{"compound": "Cs3RbTe2", "space_group": "P-4m2", "system": "Sb substituting for Te, 1 in 8", "method": "r2SCAN meta-GGA", "a [Å]": 6.278, "lattice parameter c [Å]": 8.917, "avg. dopant–NN distance (8 neighbors) [Å]": 3.892, "ΔV/V (per-atom volumes) [%]": 0.756}
{"compound": "6R-TaSe₂", "system": "Cu(Ta) defect (site 1 of 2), 1/8 substitution", "method": "r²SCAN+D3(BJ)", "a [Å]": 3.488, "lattice parameter c [Å]": 37.65, "avg. dopant–NN distance (6 neighbors) [Å]": 2.544, "ΔV/V (per-atom volumes) [%]": 0.724}
{"compound": "monoclinic KZrSe₂F", "space_group": "No. 11", "system": "I(Se) defect (5-fold site), 1/16 substitution", "method": "r2SCAN meta-GGA", "a [Å]": 7.658, "lattice parameter b [Å]": 3.891, "lattice parameter c [Å]": 9.109, "avg. dopant–NN distance (2 neighbors) [Å]": 3.041, "ΔV/V (per-atom volumes) [%]": 1.207}
{"compound": "RhAgF6", "space_group": "R-3", "system": "Pb substituting for Ag, 1 in 4", "method": "r2SCAN meta-GGA", "a [Å]": 5.134, "lattice parameter c [Å]": 14.65, "avg. dopant–NN distance (6 neighbors) [Å]": 2.408, "ΔV/V (per-atom volumes) [%]": 4.617}
{"compound": "K3SiTe3", "space_group": "C2/m", "system": "Sb substituting for Si, 1 in 4", "method": "r2SCAN meta-GGA", "a [Å]": 9.758, "lattice parameter b [Å]": 13.88, "lattice parameter c [Å]": 9.003, "avg. dopant–NN distance (4 neighbors) [Å]": 2.818, "ΔV/V (per-atom volumes) [%]": 2.559}
{"compound": "trigonal W₃VS₇Te", "space_group": "No. 156", "method": "rVV10", "a [Å]": 3.256, "lattice parameter c [Å]": 25.29}
{"compound": "tetragonal Ta₂Co", "space_group": "No. 140", "measured": "a = 6.116, c = 4.969 Å (diffraction)", "method": "r2SCAN meta-GGA", "a [Å]": 6.081, "lattice parameter c [Å]": 4.964}
{"compound": "A15 Nb3Sn", "space_group": "Pm-3n", "system": "Sb substituting for Sn, 1 in 8", "method": "r2SCAN meta-GGA", "a [Å]": 5.299, "avg. dopant–NN distance (12 neighbors) [Å]": 2.951, "ΔV/V (per-atom volumes) [%]": -0.165}
{"compound": "triclinic In₃GaPSb₃", "space_group": "No. 1", "method": "r2SCAN meta-GGA", "a [Å]": 4.446, "lattice parameter b [Å]": 7.649, "lattice parameter c [Å]": 7.725}
{"compound": "Au2CuIn2Sn", "space_group": "R3m", "method": "DFT (PBEsol)", "a [Å]": 4.483, "lattice parameter c [Å]": 22.30}
{"compound": "tetragonal HfTi₅Nb₂N₈", "space_group": "No. 139", "method": "r2SCAN meta-GGA", "a [Å]": 6.119, "lattice parameter c [Å]": 8.640}
{"compound": "orthorhombic Cd₂OS", "space_group": "No. 36", "method": "HSE06 hybrid DFT", "a [Å]": 3.654, "lattice parameter b [Å]": 13.61, "lattice parameter c [Å]": 6.139, "calculated density [g/cm3]": 5.938, "mean NN distance [Å]": 2.280, "shortest interatomic distance d_min [Å]": 2.149}